DFT results

| formula | space group | experiment | theory | remark | energy of formation [eV per atom] |
|---|---|---|---|---|---|
| orthorhombic CrCl2 | Pnnm, orthorhombic | formation enthalpy -94.5 kcal/mol (orthorhombic, 298 K) | r2SCAN+D3 | D3 may have made this false | -1.5 |
| elpasolite Cs2NaFeCl6 | - | - | MS2 | - | -1.7 |
| kesterite Cu2ZnGeS4 | - | - | DFT-HSE06 | - | -0.6 |
| wurtz-stannite AgCd2GaS4 | - | - | rVV10 | - | -0.6 |
| orthorhombic TmAu3 | Pmmn, orthorhombic | - | OFR2 | - | -0.8 |
| orthorhombic EuGa2Se4 | Fddd, orthorhombic | - | optB86b-vdW | - | -1.0 |
| tetragonal Re2Al | I4/mmm, tetragonal | - | revTPSS | - | -0.2 |
| orthorhombic LiBH4 | - | formation enthalpy -191 kJ/mol (orthorhombic) | r2SCANh | - | -0.4 |
| hexagonal Laves phase GdRu2 | - | formation enthalpy -65.1 kJ/mol (powder, direct synthesis calorimetry) | BLYP | - | -0.3 |
| Li2BeF4 | R-3 | formation enthalpy -2273 kJ/mol, or -3.365 eV/atom (298 K, Kubaschewski's thermochemical tables) | PET-MAD (a learned potential that was trained on r2SCAN), at its own relaxed structure and not DFT's | - | -3.3 |
| monoclinic K2Si2O5 | Cc, monoclinic | formation enthalpy -2508.7 kJ/mol (monoclinic, 298 K) | r2SCAN+rVV10 | - | -2.8 |
| orthorhombic Nd2Te3 | Pnma, orthorhombic | Nd2Te3 (phase not stated): formation enthalpy -190 kcal/mol (298 K) | optB86b-vdW | - | -1.5 |